Task: estimate the r2SCAN result for VPt2Ni2 (C2/m).
Answer: density of states within about 0.2 eV of the Fermi energy 1.299 states/eV per atom

Task: estimate the PBEsol result for MgHgZn2Te4 (P-4m2).
Answer: lowest Γ-point phonon frequency excluding acoustic modes (imaginary reported as negative) 27.74 cm⁻¹

Task: estimate the r2SCAN-L result for BeZn3Hg2S5Se (Cm) (remark: doubtful).
Answer: hole conductivity effective mass (directional harmonic mean) 0.395 m_e

Task: estimate the r2SCAN result for BaRaCaSeO6 (F-43m) (constrained to the BaRaCaTeO6 lattice).
Answer: theoretical band gap 2.40 eV

Q: What does r2SCAN+rVV10 give for CuZnAl4 (I41/amd)?
A: The V/N is 16.3 Å3/atom.

Task: estimate the rev-vdW-DF2 result for arsenic nitride (Cm).
Answer: V/N 24.0 Å3/atom

Task: estimate the r2SCAN result for hexagonal zinc sulfide (under uniaxial strain of -0.8% in the [11-20] direction).
Answer: V/N 19.5 Å3/atom
In experiments on unstrained ZnS (P63mc), the volume is 19.81 Å³/atom (diffraction).

Q: What does HSE06 give for Sn2Ge3Se6 (C2)?
A: The V/N is 26.4 Å3/atom.

Q: What does MS-B86bl give for SiSeSF5 (Cm)?
A: The density of states within about 0.4 eV of the Fermi energy is 0.120 states/eV per atom.

Task: estimate the HSE06 result for Zr2Ag2GaAl (P-6m2).
Answer: density of states within about 0.2 eV of the Fermi energy 0.677 states/eV per atom

Task: estimate the r2SCAN result for CdZn4Se4Te (Imm2).
Answer: hole conductivity effective mass (directional harmonic mean) 0.562 m_e

Task: estimate the optB88-vdW result for Y2AlSi2 (Immm).
Answer: V/N 20.4 Å3/atom
When it is measured, the volume is 20.17 Å³/atom (diffraction).

Q: What does HSE06 give for CdAs2 (I4122) (-4.5% biaxial strain in the (110) plane)?
A: The strain along the (110) plane normal is 2.817 %.

Q: What does PBEsol give for ZrNbWN3 (P-3m1)?
A: The resistivity ρ at 300 K is 59.6 micro-ohm cm.

Task: estimate the optPBE-vdW result for Pb2AlNbO6 (I4/m).
Answer: V/N 12.4 Å3/atom

Task: estimate the r2SCAN result for B7N5P2 (I-4m2).
Answer: theoretical minimum direct band gap 1.370 eV

Q: What does PET-OMAD-S (machine-learned potential) give for HgAsAlSeTe3 (P1)?
A: The G_H is 9.29 GPa, the VRH-averaged elastic modulus E is 24.53 GPa, the ν_VRH is 0.321, the aggregate compressional wave velocity V_P is 2.409 km s⁻¹, the isotropic aggregate V_S is 1.238 km s⁻¹ and the Debye temperature from elastic wave velocities is 133.0 K.

Task: estimate the HISS result for In2Sb2TeSe5 (Pm).
Answer: hole conductivity effective mass (directional harmonic mean) 0.394 m_e

Q: What does r2SCAN give for WRu3Co2 (P-6m2)?
A: The magnetic moment per atom is 0.63 μ_B/atom.

Q: What does PET-OMAD-S+D3(BJ) (machine-learned potential) give for ZnN6 (P21/c) (-1.5% uniaxial strain along [010])?
A: The lowest Γ-point phonon frequency excluding acoustic modes (imaginary reported as negative) is 33.89 cm⁻¹.

Q: What does rev-vdW-DF2 give for ε-indium monoselenide (under uniaxial strain of -2% in the [0001] direction) (remark: without LO-TO splitting)?
A: The ω_max(Γ) is 218 cm⁻¹.
As measured, unstrained InSe (P-6m2) has a highest zone-centre phonon of 226 cm⁻¹ (Raman scattering).

Q: What does PBEsol give for Na2TlPS4 (I-42m) (remark: doubtful)?
A: The hole conductivity effective mass (directional harmonic mean) is 0.734 m_e.

Q: What does r2SCAN give for Fe2Mn5CoAl4 (I4mm)?
A: The magnetic moment per atom is 1.89 μ_B/atom.

Q: What does DD-PBE0 give for orthorhombic perovskite lanthanum gallate (sheared by +2.4% between the [100] and [010] axes)?
A: The theoretical band gap is 5.86 eV.
In the lab, unstrained LaGaO3 (orthorhombic perovskite, Pnma) shows a band gap of 4.4 eV.

Q: What does r2SCAN+D3(BJ) give for copper(I) dicyanamide (Cmcm) (remark: without LO-TO splitting)?
A: The ω_max(Γ) is 2404 cm⁻¹.
Measurements on CuC2N3 (Cmcm) find a highest zone-centre phonon of 2294 cm⁻¹ (powder, Raman and infrared spectroscopy).

Q: What does LDA give for CsAuS (Cmcm)?
A: The theoretical band gap is 1.72 eV.

Q: What does PET-OMat-S (machine-learned potential) give for YNiAg (Cmcm)?
A: The compression modulus is 86 GPa.

Q: What does r2SCAN+SOC give for ZnAl2SeTe3 (P1) (under uniaxial strain of -0.75% in the [001] direction)?
A: The V/N is 29.3 Å3/atom.

Q: What does PBEsol give for Ba4CuAuO4Cl2 (C2/m) (remark: doubtful)?
A: The hole conductivity effective mass (directional harmonic mean) is 8.032 m_e.

Task: estimate the HSE06 result for NbAu2 (P6/mmm).
Answer: density of states within about 0.2 eV of the Fermi energy 0.220 states/eV per atom and average Fermi velocity 7.538 10⁵ m/s

Task: estimate the r2SCAN result for Zr4Pt4PbGeSn2 (Cm).
Answer: V/N 21.3 Å3/atom

Task: estimate the RPA@r2SCAN result for Ba2HFCl2 (P-4m2).
Answer: E_f -2.72 eV/atom